Cr2Au3Cu in P4/mmm, cell parameters taken from Cr2Co3Cu
functional: PBEsol
magnetic moment: 0.0 μB/atom

Cr2ZrTiN4 in C2/m, spins parallel
functional: PBEsol
magnetic moment: 0.5 μB/atom

MgMnCoPt in P-42m, +2% biaxial strain parallel to (100)
functional: HSE06
remark: doubtful: the cells may be in different spin or electronic states, so their differences needn't come from the stated change
magnetic moment: 1.5 μB/atom

NiAg2Mn2O6 in R3
functional: PBEsol+SOC
magnetic moment: 0.2 μB/atom

Mn2BiSb3 in Fmm2, cell parameters taken from Ti2BiSb3
functional: PBEsol
magnetic moment: 1.0 μB/atom

HfVO4 in P4/nmm
functional: LAK
magnetic moment: 0.2 μB/atom

Pu2Pt2Ga in P4/mbm
functional: PBEsol+SOC
remark: not the ground state
magnetic moment: 1.8 μB/atom

Mn2Rh3Bi in P-3m1
functional: vdW-DF-C09
magnetic moment: 1.5 μB/atom

Fe3CoPt2Ni2 in Pmmm
functional: r2SCAN
magnetic moment: 1.6 μB/atom

Ni2CoSn in F-43m
functional: SCAN
magnetic moment: 0.5 μB/atom

P3-NaVS2
functional: LDA
remark: not the ground state
magnetic moment: 0.5 μB/atom

PuSb (plutonium monoantimonide) in P4/mmm
functional: OFR2
magnetic moment: 2.9 μB/atom
experimental value: PuSb (Fm-3m): net moment 0.335 μB/atom (by magnetisation measurements)

Ti2PdAg in Fm-3m
functional: r²SCAN-L
magnetic moment: 0.6 μB/atom

Co3Ni in I4/mmm
functional: r2SCAN
magnetic moment: 1.5 μB/atom

ScPd2Co in P4/mmm
functional: PBEsol
magnetic moment: 0.4 μB/atom

VFe2Pd6 in Fmmm, -3% uniaxial strain along [001], other dimensions held
functional: r2SCAN
remark: doubtful
magnetic moment: 0.6 μB/atom

Y2PdMn3Ga4 in P-4m2
functional: HSE12s
magnetic moment: 1.3 μB/atom

Co3Ni3GeSi5 in Pmm2, -1.5% biaxial strain parallel to (001)
functional: PBEsol
magnetic moment: 0.1 μB/atom

Ce2GeCl2 in P-3m1, at 6 gigapascals
functional: rev-vdW-DF2
magnetic moment: 0.4 μB/atom

HfCo4Zn2Ge in P4/mmm, cell parameters taken from HfRu4Zn2Ge
functional: PBEsol
magnetic moment: 0.0 μB/atom

FePdNi in Cmcm
functional: r2SCAN
magnetic moment: 1.3 μB/atom

Mn2NiAu3 in Cmmm
functional: PBEsol
magnetic moment: 0.0 μB/atom

cubic Laves phase YCo2
functional: PBEsol+SOC
magnetic moment: 0.6 μB/atom
experimental value: YCo2 (amorphous): saturation moment per atom 1.07 μB (per Co atom, extrapolated to 0 K)

MnFePdNi in Pmmm, at 3 gigapascals
functional: PBEsol
magnetic moment: 0.0 μB/atom

Mn7InN2 in P4/mmm
functional: r2SCAN
magnetic moment: 2.0 μB/atom

Co2Pt in Cmcm, parallel (FM) spin order
functional: r2SCAN
magnetic moment: 1.4 μB/atom

CoCuO4 in Cmmm
functional: revTPSS
magnetic moment: 0.4 μB/atom

BaYCrNiO5 in P4mm
functional: r2SCAN
magnetic moment: 0.3 μB/atom

MnFeCo2Pd6 in P21/m
functional: HSE06
magnetic moment: 1.4 μB/atom

Cs2MgMnAg2S4 in C222
functional: PBEsol
magnetic moment: 0.5 μB/atom

TiMoTaO6 in P-31c, +1.5% axial strain in the [11-20] direction
functional: HSE06
magnetic moment: 0.3 μB/atom

IrCo in Pm-3m
functional: HSE06
remark: not the ground state
magnetic moment: 1.7 μB/atom